Simulation summary

| crystal | symmetry | case | theory | remark | highest Γ-point phonon frequency [1/cm] | measured |
|---|---|---|---|---|---|---|
| B1 InN | - | (001) in-plane biaxial strain of -1.6% | SevenNet-l3i5 (machine-learned potential) | without LO-TO splitting | 325 | InN (F-43m): highest zone-centre phonon 457 cm⁻¹ (film, Raman scattering) |
| C6H12Cl2HgN4S3 | No. 2 | - | SevenNet-0+D3(BJ) (machine-learned potential) | without LO-TO splitting | 3478 | - |
| Na3ClBr2 | No. 164 | - | SevenNet-l3i5 (machine-learned potential) | without LO-TO splitting | 189 | - |
| IrNi3Cu6Al2 | No. 156 | - | PET-OMat-S (machine-learned potential) | without LO-TO splitting | 311 | - |